DFT results

According to SevenNet-0 (machine-learned potential), LiLaSb2 in P4/nmm (remark: without LO-TO splitting) has a highest Γ-point phonon frequency of 323 cm^-1. At the DFT (PBE) level, Fe5PtNi4 in Pmmm (remark: without LO-TO splitting) shows a highest Γ-point phonon frequency of 271 cm^-1. At the PET-OMat-S (machine-learned potential) level, TiMoFe2 in P4/mmm (remark: without LO-TO splitting) shows a highest Γ-point phonon frequency of 302 cm^-1. At the EAM (force field) level, CoAg2Cu in P4mm, #99 (remark: without LO-TO splitting) shows a highest Γ-point phonon frequency of 238 cm^-1. According to DFT (PBEsol), In4GaAs5 in R3m (remark: without LO-TO splitting) has a highest Γ-point phonon frequency of 246 cm^-1. Measurements on In0.8Ga0.2As (alloy, F-43m) find a highest zone-centre phonon of 250 cm⁻¹ (far-infrared reflectivity). At the EAM (force field) level, Fe4Ni in C2/m (remark: without LO-TO splitting) shows a highest Γ-point phonon frequency of 370 cm^-1. According to PET-MAD-S 1.6 (machine-learned potential), ordered Hf0.5Ti0.5C in P4/mmm, #123 (remark: without LO-TO splitting) has a highest Γ-point phonon frequency of 640 cm^-1. At the DFT (PBE) level, ordered NiGe0.5Si0.5 in Pmn2_1, #31 (remark: without LO-TO splitting) shows a highest Γ-point phonon frequency of 379 cm^-1.